Calculated properties

When ordered Ti2Ge0.5Si0.5 in P-6m2 is calculated with PET-OMat-S (machine-learned potential), the lowest optical phonon at the zone centre (negative if imaginary) is 149.3 cm⁻¹.
Experimentally, GeO2 (P42/mnm) at ambient pressure has an electronic permittivity of 4.4 (along c). Experimentally, GeO2 (hexagonal, P3121) at ambient pressure has a size of the birefringence of 0.04. Experimentally, GeO2 (tetragonal, rutile, P42/mnm) at ambient pressure has a refractive index of 2.05. When rutile GeO2 (15 GPa) is calculated with r2SCAN+D3(BJ)-ATM, the lowest optical phonon at the zone centre (negative if imaginary) is 134.3 cm⁻¹, the mean electronic relative permittivity is 3.829, the long-wavelength refractive index (mean over directions) is 1.957 and the birefringence (extraordinary less ordinary index) is 0.084.
We ran DFT (PBEsol) on TiSi2O6 in C222 (-1.5% biaxial strain parallel to (001)) and found that its lowest optical phonon at the zone centre (negative if imaginary) is -74.77 cm⁻¹, its mean electronic relative permittivity is 2.771 and its long-wavelength refractive index (mean over directions) is 1.665.
When alpha-alane (AlH3) (-0.8% biaxial strain parallel to (0001)) is calculated with MACE-MPA-0 (machine-learned potential), the lowest optical phonon at the zone centre (negative if imaginary) is 336.8 cm⁻¹.
We ran PET-MAD-S 1.6 (machine-learned potential) on hcp Au and found that its lowest optical phonon at the zone centre (negative if imaginary) is 39.14 cm⁻¹.
We ran DFT (PBEsol) on TaCu2Al in P4mm and found that its lowest optical phonon at the zone centre (negative if imaginary) is 123.7 cm⁻¹.
When BiInGa2O6 in R3 is calculated with SevenNet-l3i5 (machine-learned potential), the lowest optical phonon at the zone centre (negative if imaginary) is 103.8 cm⁻¹.
When Ni2InBi in Immm is calculated with DFT (PBEsol) (remark: doubtful), the lowest optical phonon at the zone centre (negative if imaginary) is 62.98 cm⁻¹.